DFT results

AgSb2F12 (P-1), +0.8% biaxial strain in the (001) plane
functional: r²SCAN+D3(BJ)
a-axis lattice constant: 5.117 Å
unit-cell edge length b: 5.468 Å
lattice parameter c: 8.559 Å
density: 4.521 g cm⁻³
mean nearest-neighbour (NN) spacing: 1.912 Å
shortest bond length from Ag to its first coordination sphere: 2.114 Å
experiment: AgSb2F12 (P-1): a = 5.224, b = 5.467, c = 8.779 Å (single crystal, single-crystal X-ray diffraction, on the paper's own axes)

C₅H₇N₁₁O₆ (P1̄), at p = 2 GPa
functional: r²SCAN+D3(BJ)
a-axis lattice constant: 6.417 Å
unit-cell edge length b: 7.014 Å
lattice parameter c: 11.73 Å
density: 2.046 g cm⁻³
mean nearest-neighbour (NN) spacing: 1.172 Å
shortest bond length from O to its first coordination sphere: 1.221 Å
experiment: C5H7N11O6 (P-1): a = 6.843, b = 7.191, c = 12.012 Å (single crystal, 150 K, single-crystal X-ray diffraction, on the paper's own axes)

triplatinum tetroxide (Pm3̄n)
functional: r2SCAN
a-axis lattice constant: 5.606 Å
density: 12.24 g cm⁻³
mean nearest-neighbour (NN) spacing: 1.982 Å
shortest bond length from O to its first coordination sphere: 1.982 Å
first-shell O bond distance (max.): 1.982 Å
experiment: a = 5.58 Å; Pt3O4 (cubic): density 12.3 g/cm³

Pt₄Pd₅ (I4/mmm)
functional: r2SCAN
a-axis lattice constant: 9.982 Å
lattice parameter c: 2.759 Å
density: 15.86 g cm⁻³
mean nearest-neighbour (NN) spacing: 2.718 Å
shortest bond length from Pd to its first coordination sphere: 2.718 Å
first-shell Pd bond distance (max.): 2.759 Å

Nb₂MoTe₆ (C2/m)
functional: r²SCAN+D3(BJ)
a-axis lattice constant: 17.55 Å
unit-cell edge length b: 3.635 Å
lattice parameter c: 8.079 Å
density: 7.254 g cm⁻³
mean nearest-neighbour (NN) spacing: 2.722 Å
cell angle beta (conventional cell): 111.5 deg

MnFe₃PtNi (Pmm2), at p = 7.5 GPa
functional: PBEsol
remark: doubtful
a-axis lattice constant: 2.532 Å
unit-cell edge length b: 3.538 Å
lattice parameter c: 7.547 Å
density: 11.70 g cm⁻³
mean nearest-neighbour (NN) spacing: 2.420 Å
shortest bond length from Pt to its first coordination sphere: 2.532 Å

brannerite-type ZnV2O6 (C2/m)
functional: r2SCAN
a-axis lattice constant: 9.259 Å
unit-cell edge length b: 3.496 Å
density: 4.432 g cm⁻³
mean nearest-neighbour (NN) spacing: 1.746 Å
cell angle beta (conventional cell): 112.0 deg
first-shell O bond distance (max.): 1.844 Å
experiment: a = 9.245, b = 3.528, c = 6.573 Å (powder XRD, on the paper's own axes); ZnV2O6 (C2): density 4.38 g/cm³ (single crystal, X-ray density)

TaPb2 (Fddd), +2% uniaxial strain along [010]
functional: r2SCAN
a-axis lattice constant: 5.811 Å
unit-cell edge length b: 10.19 Å
lattice parameter c: 19.77 Å
density: 13.51 g cm⁻³
mean nearest-neighbour (NN) spacing: 2.973 Å
shortest bond length from Pb to its first coordination sphere: 2.948 Å

Ti₂SnSe₆ (C2/m)
functional: r²SCAN+rVV10
a-axis lattice constant: 16.43 Å
unit-cell edge length b: 3.657 Å
lattice parameter c: 7.560 Å
density: 5.218 g cm⁻³
mean nearest-neighbour (NN) spacing: 2.562 Å
cell angle beta (conventional cell): 105.3 deg

φ-AgIn₂, [001] axis strained uniaxially by -0.75%
functional: r2SCAN
remark: doubtful: the k-mesh, or the interpolation on it, may be too coarse
a-axis lattice constant: 6.870 Å
lattice parameter c: 5.692 Å
shortest bond length from Ag to its first coordination sphere: 2.846 Å
experiment: unstrained AgIn2 (CuAl2 type, I4/mcm): a = 6.883, c = 5.615 Å

Zn₃SnHg₂S₆ (P1)
functional: HSE06
a-axis lattice constant: 6.724 Å
unit-cell edge length b: 6.975 Å
lattice parameter c: 6.995 Å
density: 5.297 g cm⁻³
mean nearest-neighbour (NN) spacing: 2.416 Å
shortest bond length from Sn to its first coordination sphere: 2.711 Å

NpAsTe (P4/nmm)
functional: PBEsol
a-axis lattice constant: 4.055 Å
lattice parameter c: 8.694 Å
density: 10.21 g cm⁻³
mean nearest-neighbour (NN) spacing: 2.965 Å
experiment: a = 4.23, c = 8.982 Å (ZrSiS type)